Computed values

| Compound | Symmetry | System | experiment | Method | Remark | Result |
|---|---|---|---|---|---|---|
| Au$_3$Ag$_2$ (001) surface | Immm | 7.2 Å thin film | - | PBEsol | - | surface energy 1.17 J/m2 |
| TaOs$_2$Al (110) surface | Fm-3m | 8.7 Å thin film | - | PBEsol | - | mean distance to the nearest neighbour 2.603 Å; distance between the film's outermost nuclei 6.844 Å; shortest distance between two atoms 2.551 Å |
| MnFe$_3$ (11-20) surface | R-3m | 4.8 Å thin film | - | MEAM (force field) | - | surface energy 2.10 J/m2 |
| W$_3$MoS$_4$TeSe$_3$ | Pm | - | - | LDA | doubtful: it includes the strain energy of another functional's geometry | formation energy -0.76 eV/atom |
| Ag$_2$CoSn (100) surface | P4/nmm | 4.1 Å thin film | - | optB88-vdW | - | density of states within about 0.2 eV of the Fermi level 1.074 states/eV per atom |
| wurtzite CdTe | - | - | CdTe (P63mc): band gap = 1.47 eV (film, UV-Vis absorption) | HSE06@PBE | - | theoretical band gap 1.48 eV |
| ordered Si$_{0.5}$Ge$_{0.25}$Sn$_{0.25}$ (11-20) surface | P3m1 | 8.2 Å thick hydrogen-passivated film | - | HSEsol | - | ionization energy 5.13 eV |
| YSc$_2$In$_2$N$_5$ | R3m | neutral Y antisite on the In site (Y$_{\mathrm{In}}$) (site 1 of 2), 30-site supercell, all Δμ = 0 relative to the elemental phases | - | LDA | doubtful: it includes the strain energy of another functional's geometry | formation energy -4.26 eV |
| Sn$_2$PtS$_3$Se$_3$ | - | two-dimensional structure | - | HSE06@PBE | doubtful | ionization energy 6.17 eV |
| rock-salt CdO | - | - | volume = 12.94 Å³/atom (diffraction) | PET-OMAD-S (machine-learned potential) | - | volume 13.0 Å³/atom |
| orthorhombic PdS$_2$ | Pbca | two-dimensional structure, layer count 1 | - | rVV10 | - | ionization energy 5.64 eV |
| orthorhombic PdSi (100) surface | - | 11.1 Å thin film | - | PBEsol | - | work function 4.88 eV |
| CsCl-type ScAg (110) surface | - | 14.4 Å thin film | - | LDA | doubtful: it includes the strain energy of another functional's geometry | surface energy 1.36 J/m2 |
| PbCdTe$_2$ (11-20) surface | R-3m | 9.0 Å thin film | - | AM05 | doubtful | work function 4.91 eV |
| TiPtSi | I-4m2 | neutral Pt antisite on the Ti site (Pt$_{\mathrm{Ti}}$), biaxial ε$_∥$ = -0.8%, (001) plane in the ordered lattice's basis, cell size 24 atoms | - | HSE06 | - | theoretical widest gap near the Fermi level 0.327 eV; theoretical gap between filled and empty levels 0.167 eV |
| ScAlO$_3$ | R32 | - | - | PBEsol | - | lattice constant a 5.068 Å; lattice constant c 13.57 Å |